| formula | symmetry | functional | minimum direct band gap (evGW0) [eV] | measured |
|---|---|---|---|---|
| Zn3CdSe4 | No. 215 | evGW0 from r2SCAN | 2.52 | Zn3CdSe4 (alloy, F-43m): band gap = 2.46 eV (film, 15 K, photoluminescence) |